Computed values

NdBO3 (neodymium orthoborate) in Pnma; a learned potential, at 300 K with vibrations, on a structure that the potential relaxed and DFT didn't; volume at 300 K with vibrations by a learned potential: 11.61 Å³ per atom; vs experimental value: volume 11.73 Å³/atom (diffraction)
PbInNi3S2 in R-3m; DFT (r2SCAN); spin polarisation of the current, negative for the minority spin: 0.0 %; lowest plasma frequency of any direction: 2.26 eV; highest plasma frequency of any direction: 4.00 eV; resistivity times mean free path: 17.4 10⁻¹⁶ Ω m²; resistivity times mean free path, along the best axis: 13.8 10⁻¹⁶ Ω m²; resistivity times mean free path, along the worst axis: 37.2 10⁻¹⁶ Ω m²
HgF2 (mercuric fluoride) in P-42_1m; r²SCAN+D4; formation energy: -1.6 eV/atom; vs experimental value: HgF2 (Fm-3m): formation enthalpy -405 kJ/mol (298 K)
ZrSCl6 in P-1; r²SCAN+rVV10; formation energy: -1.4 eV/atom
Hg2AgAsI2 in I-42d; r²SCAN+D4; holes' least distance to the next band, among the states near their edge: 0.49 eV; hole mass in the lightest direction: 0.56 mₑ; hole mass in the heaviest direction: 1.25 mₑ; holes' distance to the next band at their edge: 0.57 eV
ordered Sr0.5Ca0.5Pd2 in F-43m; DFT (r2SCAN); net magnetic moment: 0.0 μB/atom
CsTlCO3 in P3m1; hybrid DFT (HSE06); calculated least direct gap: 2.69 eV
LaOI in R-3m; hybrid DFT (HSE06); calculated band gap: 3.3 eV; vs experimental value: LaOI (P4/nmm): optical gap 4.82 eV (powder, diffuse reflectance edge)
AgAu3O6 in I41/a; at 0 K, the Pockels tensor; largest clamped Pockels coefficient r: 0.00 pm/V; clamped n³r over the permittivity along the field in the best direction: 0.00 pm/V; largest clamped n³r: 0.00 pm/V
Yb2OF2 in P-3m1; DFT (r2SCAN); net magnetic moment: 0.0 μB/atom
Sn6AgAs2P in R-3m; r²SCAN, from the optical spectrum; plasma energy of the free electrons: 6.18 eV
BiYSe in P4/nmm; DFT-PBE; volume: 27 Å³/atom
Hg2MoO4·H2O in C2/c; r²SCAN+rVV10; calculated band gap: 2.8 eV
AlSm2Ge2 in P4/mbm; a learned potential, at 300 K with vibrations, on a structure that the potential relaxed and DFT didn't; volume at 300 K with vibrations by a learned potential: 22.06 Å³ per atom
TiHfCCl2 in P2_1/m, wavelength: 633, thickness: 10; PBEsol, for the best-conducting or the mean polarisation; energy of the lowest plasmon for the best-conducting or the mean polarisation: 21.42 eV
PdGeS3 in Pmma; HSE06+D3; formation energy: -0.4 eV/atom